According to r²SCAN, Tl2HSeBr (space group P21/m) has an atomic volume of 28.4 Å³ per atom. According to rMS-RPBEl, SrZrPd2 (space group P4/mmm) (-1.5% biaxial strain in the (001) plane) has an atomic volume of 22.0 Å³ per atom. According to sX-LDA, ZrSn2S5Se (space group P3m1) (ε_biax = +1.6% in the (0001) plane) has an atomic volume of 23.2 Å³ per atom. According to r²SCAN, Ca2HgNSb (space group P4/mmm) has an atomic volume of 21.8 Å³ per atom. At the HSE level, Ti4Nb3 (space group R-3m) shows an atomic volume of 17.4 Å³ per atom. According to r²SCAN+rVV10, cobalt platinum silicide (CoPt3Si8) (space group Pm-3m) has an atomic volume of 14.9 Å³ per atom. At the r²SCAN level, rock-salt SrS (space group Fm-3m) shows an atomic volume of 27.6 Å³ per atom. Experiment gives SrS (Fm-3m) a volume of 27.26 Å³/atom (diffraction). At the r²SCAN level, strontium mercury fluoride (SrHgF4) (space group P4/mmm) shows an atomic volume of 15.3 Å³ per atom. At the GGA-PBEsol level, NbIr2 (space group Cmcm) shows an atomic volume of 15.1 Å³ per atom. According to AM05, ZrTiAg2Cu2In2 (space group P-4m2) has an atomic volume of 16.8 Å³ per atom. According to SevenNet-l3i5 (machine-learned potential), scandium thallium tin bromide (ScTlSnBr6) (space group P312) (+0.75% axial strain in the [1-100] direction) has an atomic volume of 38.8 Å³ per atom. According to rigid-ion Morse (force field), rutile-type ZrO2 (space group P42/mnm) has an atomic volume of 12.8 Å³ per atom. When ZrO2 (P21/c) is measured, the volume is 11.72 Å³/atom (diffraction). At the HSE level, magnesium lead sulfide (Mg2Pb3S5) (space group R-3m) (-1% axial strain in the [1-100] direction) shows an atomic volume of 22.8 Å³ per atom. At the GGA-PBEsol level, LuScTa2O8 (space group P2) shows an atomic volume of 12.0 Å³ per atom. At the PET-MAD-S 1.6 (machine-learned potential) level, L12-ordered Au3Cu (ε_biax = +1% in the (110) plane) shows an atomic volume of 16.4 Å³ per atom. Experiment gives unstrained Au3Cu (Pm-3m) a volume of 15.76 Å³/atom (diffraction). According to PET-MAD-S 1.6 (machine-learned potential), the Ag-Sn compound Ag3Sn (space group Pmm2) has an atomic volume of 19.0 Å³ per atom. Experimentally, Ag3Sn (Pmmn) has a volume of 18.49 Å³/atom (diffraction).